[GGA-PBE] indium gallium aluminum phosphide (In₂GaAl₃P₆) (space group #8): ρ_calc = 3.472 g/cc, mean nearest-neighbour (NN) spacing = 2.408 Å, unit cell dimension a = 6.922 Å, b lattice parameter = 11.99 Å, c-axis length = 6.917 Å, angle between the a and c axes of the conventional cell = 109.5 deg
[GGA-PBEsol] tungsten hafnium oxide (WHf₃O₈) (space group #21): ρ_calc = 8.727 g/cc, mean nearest-neighbour (NN) spacing = 2.032 Å, unit cell dimension a = 5.635 Å, b lattice parameter = 10.16 Å, c-axis length = 5.632 Å, mean bond length at the Hf site for 6-fold coordination = 2.072 Å
[GGA-PBE] Nb₆InSn intermetallic (space group #200), neutral vacant tin site, 32-site supercell (remark: doubtful: the average over energy may be far from the value at the Fermi level itself, and can even change the other way): electronic DOS in a window of about ±0.4 eV centered on the Fermi energy = 1.316 states/eV per atom
[rev-vdW-DF2] hafnium niobium carbide (HfNbC₂) (space group #166), (11-20) surface, 4.8 Å thick film: computed energy band gap = 0.00 eV
[GGA-PBEsol] Ta₂NbCo₃Ge₂Si (space group #38): magnetic moment per atom = 0.12 Bohr magnetons per atom
[PBE+D3(BJ)] hexagonal GaTe (space group #194), freestanding sheet, 2 monolayers: mean nearest-neighbour (NN) spacing = 2.561 Å, thickness between the outermost atoms = 13.38 Å, average interlayer spacing = 8.365 Å
[GGA-PBE] InSb3Se2Te4 (space group Cm), (010) surface, 6.3 Å film: VBM depth below vacuum = 4.80 eV
[HSE06+D3(BJ)] magnesium lead oxide (MgPbO₂) (space group #129), (100) surface, 9.6 Å thick film: computed energy band gap = 2.35 eV
[GGA-PBEsol] SnSi₃C₄ (space group #215): direction-averaged hole mass mh (harmonic mean) = 0.592 mₑ, VRH shear modulus G = 147.7 GPa, Hill-averaged Young's modulus = 354.2 GPa, maximum zone-centre phonon frequency ω_max of the modelled cell = 781.9 cm⁻¹, mixing enthalpy with respect to F-43m SiC and F-43m SnC = 87.70 meV atom⁻¹, ν_VRH = 0.199
[PBE+D3] Al₄Se₃S (space group #156), aluminum-site zinc (site 2 of 4), substituted fraction x = 1/16 (remark: doubtful: the moment doesn't fit the electron count, so bands are partly filled on this k-mesh): computed widest DOS gap near the Fermi level EF = 0.826 eV, computed highest occupied to lowest unoccupied eigenvalue gap = 0.000 eV
[GGA-PBEsol] Cs₂Na₂SiO₄ (space group #2): computed energy band gap = 2.80 eV
[PBE+U] copper oxide (Cu₂O) (space group #224), (111) surface, 4.9 Å thick film: VBM depth below vacuum = 5.39 eV [measured: ionisation energy 5.78 eV ((111) face, 90 K, 6 eV laser photoemission)]
[MACE-MPA-0 (machine-learned potential)] Si₃GeC₂O₂S₂ (space group #1): S-wave velocity of the polycrystalline material = 3.578 km/s, θD from the mean sound velocity = 460.0 K
[GGA-PBE] rock-salt SrO (space group Fm-3m), (001) surface, 13.0 Å film: electron affinity = 1.16 eV [measured: SrO (Fm-3m): electron affinity 1 eV]
[PET-OMat-S (machine-learned potential)] iron nickel oxide (Fe₃NiO₄) (space group #221): cell volume per atom = 10.3 Å3/atom
[GGA-PBE] SnGeSi4 (space group P-1) (remark: doubtful): effective mass of electrons = 0.27 mₑ
[HSE06 hybrid DFT] Bi5SbTe8Se, sheet: computed energy band gap = 1.19 eV
[BLYP] potassium mercury oxide (K₂HgO₂) (space group #139): ΔEf = -1.30 eV atom⁻¹
[r2SCAN meta-GGA] SiGeC₂ (space group #115): unit cell dimension a = 3.156 Å, c-axis length = 8.920 Å, ρ_calc = 4.663 g/cc, mean nearest-neighbour (NN) spacing = 1.922 Å, shortest distance between non-H atoms = 1.897 Å
[GGA-PBEsol] 1T-PtTe₂, neutral platinum self-interstitial, 27-site supercell: electronic DOS in a window of about ±0.4 eV centered on the Fermi energy = 0.438 states/eV per atom
[r2SCAN+D3(BJ)] BiSbSe₂Te (space group #160), tellurium-site iodine, substituted fraction x = 1/7: computed widest DOS gap near the Fermi level EF = 0.774 eV, computed highest occupied to lowest unoccupied eigenvalue gap = 0.000 eV [measured: undoped BiSbSe2Te (phase not stated): band gap 0.3 eV (single crystal, approximate, bulk gap of topological insulator)]
[r2SCAN meta-GGA] magnesium aluminum boride (MgAlB₄) (space group #71), (100) surface, 7.6 Å thick film: electronic DOS in a window of about ±0.2 eV centered on the Fermi energy = 0.256 states/eV per atom
[GGA-PBEsol] sodium lithium niobium oxide (NaLiNb₂O₆) (space group #146), sodium-site mercury, substituted fraction x = 1/4: M_tot per cell = 1 Bohr magnetons, highest spin magnetic moment among all atomic sites = 0.212 Bohr magnetons
[PBE+D3] Al2InP2As (space group Cm): direction-averaged hole mass mh (harmonic mean) = 0.254 mₑ, mixing enthalpy with respect to Cm In₃P₂As and Cm Al₃P₂As = 14.34 meV atom⁻¹